Calculated properties

MnFeCo2Ni4 (C2/m), -1.2% uniaxial strain along [001] / DFT (PBEsol) / longest Mn–X distance (X = first-shell neighbor) 2.469 Å / mean ε_trans 0.336 %
In₂GaAs₃ (#156) / LAK / calculated E_gap 0.43 eV
InGaPAs (#160), -0.75% [11-20] uniaxial strain / MACE-MPA-0 (machine-learned potential) / strain energy E_s 0.342 meV per atom / longitudinal stress in uniaxial tension (+) or compression (−) -0.584 GPa
LaYAl₂O₆ (#123), under 4.5 GPa / HSE06@PBE / calculated E_gap 4.93 eV
LiZrPt₂ (#225), under 2 GPa / DFT (PBEsol) / lowest zone-center optical phonon frequency (negative if imaginary) 97.91 cm⁻¹
Ca₂ZrTiO₆ (#99) / SevenNet-0 (machine-learned potential) (remark: doubtful: it relaxed to a cell whose proportions differ from the given one's by over 8%) / cell volume per atom 14.2 A^3/atom
YLaSi2O7 (C2) / r2SCAN meta-GGA / E_f -3.47 eV atom⁻¹
RbLaTi₂O₆ (#123) / DFT (PBE) (remark: without LO-TO splitting) / highest phonon wavenumber at q = 0 (without LO–TO splitting) 686 cm⁻¹
SnSi₁₁ (#8), under 8 GPa / HSE06 hybrid DFT (remark: doubtful: the step to a band edge, which was taken from another method's bands, may not hold here) / calculated minimum direct band gap 0.454 eV
Cs₄Au₆S₅ (#157) / PW91 / calculated minimum direct band gap 2.646 eV
SnGeSi₂O₈ (#44), +2% biaxial strain in (001), no Poisson relaxation / DFT (PBEsol) / calculated E_gap 2.22 eV
VNbO₄ (#65), +3% biaxial strain in (010), no Poisson relaxation / DFT (PBEsol) / electronic density of states near the Fermi level (within about 0.2 eV) 0.602 states/eV per atom / spin polarisation of the electronic states near the Fermi level 86.63 % / highest spin moment of any atom 1.320 Bohr magnetons / strain energy E_s 33.35 meV per atom / ⟨σ_∥⟩ (tension positive) 15.60 GPa
NaIF2 (R-3m) / PBE+SOC / calculated E_gap 2.08 eV
PbHgSe₂ (#187) / r2SCAN meta-GGA / electronic density of states near the Fermi level (within about 0.2 eV) 0.138 states/eV per atom
Y₂InHf₂N₅ (#166) / DFT (PBE) / m_e* 0.23 m_0
RuNiSi₂ (#123) / DFT (PBE) / electronic density of states near the Fermi level (within about 0.2 eV) 0.360 states/eV per atom
half-Heusler YNiBi (#216), ε_biax = -3% in the (001) plane / r2SCAN+rVV10 / strain energy E_s 28.70 meV per atom / ⟨σ_∥⟩ (tension positive) -7.362 GPa
CaTiGa₄ (#191) / DFT (PBE) / electronic density of states near the Fermi level (within about 0.2 eV) 0.656 states/eV per atom
TiNbO₄ (#4) / DFT (PBE) / average Ti-site bond length (7 nearest neighbors) 2.172 Å
HfPdSi (#62) / DFT (PBE) / longest Hf–X distance (X = first-shell neighbor) 3.468 Å
NaCl-type BaS / DFT (PBE) / Poisson's ratio (Hill) 0.256 / speed of sound (longitudinal, polycrystalline) 4.192 km/s / speed of sound (shear waves, polycrystal) 2.401 km/s / elastic Debye temperature θ_D 247.1 K
TiHf₂NbO₈ (#3) / MACE-MPA-0 (machine-learned potential) / lowest zone-center optical phonon frequency (negative if imaginary) 80.69 cm⁻¹
cubic ZnS, +1% [110] uniaxial strain / r2SCAN+D3(BJ) / cell volume per atom 19.2 A^3/atom; vs experimental value: unstrained ZnS (F-43m): volume = 19.84 Å³/atom (diffraction)
MoRe (#65) / DFT (PBE) / density 15.25 g/cm³ / average distance from each atom to its closest neighbor 2.711 Å / unit-cell parameter a 3.131 Å / b-axis lattice constant 4.427 Å / lattice parameter c 4.432 Å / shortest distance between molybdenum and a neighbouring atom 2.711 Å